Computed values

ordered In0.25Sc0.25Al0.5N [P-42m] by SevenNet-0 (machine-learned potential) => B0 167 GPa
MgSnSe2 [P4/mmm] by MACE-MPA-0 (machine-learned potential) => B0 51 GPa
ZrTi9Ge6 [Amm2] by PET-OMat-S (machine-learned potential) => B0 124 GPa
Ag [Fm-3m] by rVV10 => B0 93 GPa [measured: bulk modulus 100 GPa (approximate value)]
W6AlSi [Pm-3] by SevenNet-l3i5 (machine-learned potential) => B0 245 GPa
Mn3SO6 [R3] by PET-OMat-S (machine-learned potential) => B0 131 GPa
NbW [Pm-3m] by r²SCAN => B0 242 GPa
AgCu2Co [P-6m2] by PET-OMat-S (machine-learned potential) => B0 132 GPa
Bi3SbSe6 [R-3m] by GFN1-xTB (tight binding) => B0 30 GPa
LaAuTi2O6 [P4/mmm] by MACE-MPA-0 (machine-learned potential) => B0 196 GPa
L12 yttrium trialuminide by GGA-PBEsol => B0 81 GPa
ZnCr2O4 (zinc chromite) [I4_1/amd] by r²SCAN => B0 200 GPa [measured: ZnCr2O4 (spinel, Fd-3m): bulk modulus 183.1 GPa]
ordered In0.5Al0.5As0.5P0.5 [Pmm2], on the lattice of InGaAsP by GGA-PBEsol => B0 71 GPa
Ru3Co3Ni [R3m] by MACE-MPA-0 (machine-learned potential) => B0 230 GPa
β-indium(II) selenide by PBE+D3(BJ) => B0 28 GPa [measured: InSe (3-layer polytype, R3m): bulk modulus 35 GPa (ultrasonic measurement)]
Ta6AlSb [Pm-3] by PET-OMAD-S (machine-learned potential) => B0 179 GPa
rock-salt thallium monoiodide by optB88-vdW => B0 17 GPa [measured: TlI (Cmcm): bulk modulus 17.1 GPa]
ordered Cd0.375Hg0.375Zn0.25Se [Cmm2] by GGA-PBEsol => B0 55 GPa
Zr3Si3N8 [R3] by PET-OMat-S (machine-learned potential) => B0 149 GPa
CuAuSn8 [C222] by SevenNet-0 (machine-learned potential) => B0 48 GPa
RuBC [P6_3mc] by PET-OMat-S (machine-learned potential) => B0 305 GPa
2H-indium monoarsenide by r²SCAN+SOC => B0 57 GPa [measured: InAs (zincblende, F-43m): bulk modulus 60 GPa]
Hf2N2S [P63/mmc] by GGA-PBE => B0 171 GPa
TaWCrN3 [P3m1] by MACE-MPA-0 (machine-learned potential) => B0 287 GPa